Computed values

According to HISS, Pt4Au (I4/m) has a theoretical band gap of 0.00 eV.

At the BLYP level, SrCa2Zn3 (P4/mmm) shows an E_form of -0.31 eV per atom.

At the BEEF-vdW level, the (101) facet of ThCr2Si2-type NdCo2P2 (7.1 Å film) shows a theoretical band gap of 0.00 eV.

According to r2SCAN, double perovskite Ba2NiOsO6 has a unit-cell edge length a of 8.035 Å. In experiments on Ba2NiOsO6 (Fm-3m), a = 8.043 Å (295 K, synchrotron X-ray powder diffraction).

At the HSE06 level, CsNiF3 (cesium nickel fluoride) (R3m) shows a theoretical largest energy gap near the Fermi level of 6.068 eV, a theoretical E_gap (HOMO-LUMO) of 6.068 eV and a largest local spin magnetic moment μ_spin of 1.796 μB. When CsNiF3 (P63/mmc) is measured, the ordered moment is 2.26 μB (for Ni, neutron diffraction).

At the LDA level, the (100) facet of Pt4In (I4/m) (12.5 Å film) shows a theoretical band gap of 0.00 eV.

At the PBEsol level, a neutral Ti vacancy in ZrTi3C2 (P-3m1) (36-atom cell) shows a density of states within about 0.4 eV of the Fermi energy of 0.854 states/eV per atom.

According to r2SCAN, NiCo2Se4 (I41/amd) has a density of states within about 0.4 eV of the Fermi energy of 0.524 states/eV per atom.

At the PBEsol level, the (110) facet of VPt4Pd2 (C2/m) (3.5 Å film) shows a density of states within about 0.2 eV of the Fermi energy of 0.986 states/eV per atom.

At the WC level, Ca2NiCu (R3m) shows an E_form of -0.06 eV per atom.

At the PBEsol level, neutral Ni on the Al site in Y3PdNiCuAl3 (P3) (27-atom cell) shows a density of states within about 0.4 eV of the Fermi energy of 0.711 states/eV per atom.

At the TM level, Ge7SbSSe6Te (P1) (close pair) (remark: doubtful: it includes the strain energy of another functional's geometry) shows a pair interaction energy E_int (negative values indicate attraction) of -0.102 eV.

At the PBEsol level, a N substitutional on O (site 1 of 4) in KLiCd3O4 (Cm) (1 in 12) shows a net spin magnetization integrated over the cell of 1 μB and a largest local spin magnetic moment μ_spin of 0.646 μB.

At the r2SCAN+rVV10 level, neutral Fe on the S site in RbFeS2O8 (P-3) (36-atom cell) (remark: not the ground state) shows a theoretical largest energy gap near the Fermi level of 1.204 eV and a theoretical E_gap (HOMO-LUMO) of 1.204 eV.

At the HSE06 level, Al2B2P3Sb (R3m) (remark: doubtful: it includes the strain energy of another functional's geometry) shows an E_form of -0.23 eV per atom.

According to r2SCAN, a neutral Ga-on-In antisite in InGa3N4 (Pmm2) (32-atom cell) has an average outward relaxation of the first-neighbor shell around the defect of -0.155 Å and a largest host-atom relaxation distance of 0.163 Å.